{"formula": "FeIrNi6", "sg": "P4/mmm", "xc": "r²SCAN", "magnetic moment [μB per atom]": 1.12}
{"formula": "Al₂MnPt₄V", "sg": "No. 99", "case": "[100]–[001] shear strain: +2.25%", "xc": "HSE", "magnetic moment [μB per atom]": 0.00}
{"formula": "IrLaO₆Sb", "sg": "No. 149", "xc": "vdW-DF-C09", "magnetic moment [μB per atom]": 0.10}
{"formula": "Co₂HfIn₃Ni₂", "sg": "No. 115", "xc": "GGA-PBEsol", "magnetic moment [μB per atom]": 0.12}
{"formula": "Co₃CuSn₄", "sg": "No. 156", "xc": "rVV10", "remark": "doubtful: it relaxed to a cell whose proportions differ from the given one's by over 8%", "magnetic moment [μB per atom]": 0.46}
{"formula": "Co4Au5In", "sg": "P4/mmm", "xc": "r²SCAN", "remark": "doubtful: it relaxed to a cell whose proportions differ from the given one's by over 8%", "magnetic moment [μB per atom]": 0.81}
{"formula": "CuF₄Na₂", "sg": "No. 14", "xc": "rSCAN", "magnetic moment [μB per atom]": 0.14}
{"formula": "Ni₇Ta", "sg": "No. 225", "case": "under uniaxial strain of +3% in the [110] direction", "xc": "r2SCAN-L", "magnetic moment [μB per atom]": 0.24}
{"formula": "HfS₃TeV", "sg": "No. 156", "xc": "HSE", "remark": "doubtful: the k-mesh, or the interpolation on it, may be too coarse", "magnetic moment [μB per atom]": 0.24}
{"formula": "F₃Gd", "sg": "No. 194", "xc": "PBE0-1/3", "magnetic moment [μB per atom]": 1.75, "experimental value": "F3Gd (Pnma): saturation moment per atom 1.75 μB (powder, 2 K, VSM magnetometry)"}
{"formula": "CrHfMo₂N₄", "sg": "No. 156", "xc": "HSE", "magnetic moment [μB per atom]": 0.32}
{"formula": "CrO₈RbSe₂", "sg": "No. 147", "case": "spin-parallel state", "xc": "TASK", "magnetic moment [μB per atom]": 0.25}
{"formula": "Pt₂Se₈SnV", "sg": "No. 10", "xc": "r2SCAN+rVV10", "magnetic moment [μB per atom]": 0.11}
{"formula": "NpNi2Ge2", "sg": "I4/mmm", "xc": "HSE", "remark": "not the ground state", "magnetic moment [μB per atom]": 0.73}
{"formula": "FeNi₅", "sg": "No. 65", "case": "+4.5% strain along [001], no Poisson relaxation", "xc": "r²SCAN", "magnetic moment [μB per atom]": 1.09}
{"formula": "Ba₃FeO₉Sn₂", "sg": "No. 164", "xc": "GGA-PBEsol", "magnetic moment [μB per atom]": 0.27}
{"formula": "MnNi₄Pt₃", "sg": "No. 123", "xc": "HSE12s", "remark": "not the ground state", "magnetic moment [μB per atom]": 1.20}
{"formula": "Co₂FeNi₄Pt", "sg": "No. 47", "xc": "r²SCAN", "magnetic moment [μB per atom]": 1.27}
{"formula": "CoGeRhSc", "sg": "No. 216", "case": "at a pressure of 15 GPa", "xc": "r²SCAN", "magnetic moment [μB per atom]": 0.26}
{"formula": "CoGdPbSi₂", "sg": "No. 39", "case": "at a pressure of 2.5 GPa", "xc": "BEEF-vdW", "magnetic moment [μB per atom]": 1.37}
{"formula": "HfS₆TiV", "sg": "No. 149", "xc": "r2SCAN+D3(BJ)", "magnetic moment [μB per atom]": 0.11}
{"formula": "NiPd3", "sg": "Cmmm", "xc": "GGA-PBEsol", "magnetic moment [μB per atom]": 0.43}
{"formula": "AlRhU", "sg": "No. 189", "case": "under uniaxial strain of +0.75% in the [0001] direction", "xc": "optB88-vdW", "magnetic moment [μB per atom]": 0.62, "experimental value": "AlRhU (P-62m): net moment 0.35 μB/atom (at 2 K, by magnetometry, on a single crystal)"}
{"formula": "BrCl₅Cs₂KMo", "sg": "No. 107", "xc": "BLYP", "magnetic moment [μB per atom]": 0.30}